## HfZrNb2N4 (hafnium zirconium niobium nitride) in P-1
DFT-r2SCAN results
a-axis length: 3.178 Å
b: 5.492 Å
c-axis lattice parameter: 5.494 Å

## PuSbTe in P4/nmm
DFT-HSE06 results
net magnetic moment μ: 1.63 μB/atom

## Sc-Fe-Ga-Sn compound Sc3FeGa3Sn2 in P-62m, (10-10) face, 18.0 Å thick
DFT (LDA) results
N(E) within ~0.2 eV of EF: 0.475 states/eV per atom

## Tl2Cu2ZrS4 (thallium copper zirconium sulfide) in C2/m, neutral S-on-Cu antisite (SCu), simulation box of 27 atoms
DFT-r2SCAN results
average outward relaxation of the first-neighbor shell around the defect: 0.173 Å
largest displacement magnitude among host-lattice atoms: 1.022 Å

## SrLaAsS in R3m, neutral La vacancy, 28-atom cell
DFT-HSE06 results
calculated HOMO-LUMO gap: 0.432 eV
total spin magnetic moment of the cell: 3 Bohr magnetons
largest atomic spin magnetic moment: 0.332 Bohr magnetons

## scheelite-type SrZnF4 (001) surface, 11.6 Å thick
DFT-HSE06 results
conduction band minimum below the vacuum level: 2.40 eV

## Na2Ge2BiSbTe6 in Cm
DFT-r2SCAN results
electron band mass: 0.20 m0

## half-Heusler ZrPdGe in F-43m, (110) surface, 4.3 Å film
DFT-r2SCAN results
average distance from each atom to its closest neighbor: 2.568 Å
film thickness measured between the outermost atomic centers: 2.486 Å
minimum distance between any two atoms: 2.513 Å

## tin(IV) sulfide in Fd-3m, Ge substituting for Sn (GeSn), 1 in every 16 substituted
DD-PBE0 results
calculated largest energy gap near the Fermi level: 2.115 eV
calculated HOMO-LUMO gap: 2.115 eV
measured: undoped SnS2 (2H): band gap = 2.18 eV

## ordered Ge0.75Si0.25 in P3
DFT-PBEsol results
calculated HOMO-LUMO gap: 0.078 eV

## Au-Cu-In-Sn compound AuCuIn2Sn4 in P3m1, neutral In-on-Au antisite (InAu), simulation box of 32 atoms
DFT-PBEsol results
remark: doubtful: the cell, or its vacuum, may be too small for this result
largest displacement magnitude among host-lattice atoms: 0.814 Å

## ZnCdSn2As4 (zinc cadmium tin arsenide) in I-4
DFT-r2SCAN results
ΔEf: -0.23 eV atom⁻¹

## chromium mononitride in I4/mmm, Ni substituting for Cr (NiCr), 1 in every 16 substituted
PBEsol+DMFT results
largest screened d-shell local moment in the paramagnetic phase: 2.731 Bohr magnetons
maximum instantaneous local moment of a d shell: 2.978 Bohr magnetons

## monoclinic Cu2SiS3, vanadium substituting for Si, V doping level: 25%
r2SCAN50 results
remark: doubtful
calculated largest energy gap near the Fermi level: 3.729 eV
calculated HOMO-LUMO gap: 3.729 eV
measured: undoped Cu2SiS3 (Cc): band gap = 2.56 eV (powder)

## Ag2CdGeSe3Te (010) surface in Cm, 16.8 Å thick
HISS results
ionisation energy: 6.39 eV

## hafnon (hafnium orthosilicate), Pd substituting for Hf (PdHf), 1 in every 8 substituted
SevenNet-0 (machine-learned potential) results
remark: doubtful
substitution energy E_sub: 11.98 eV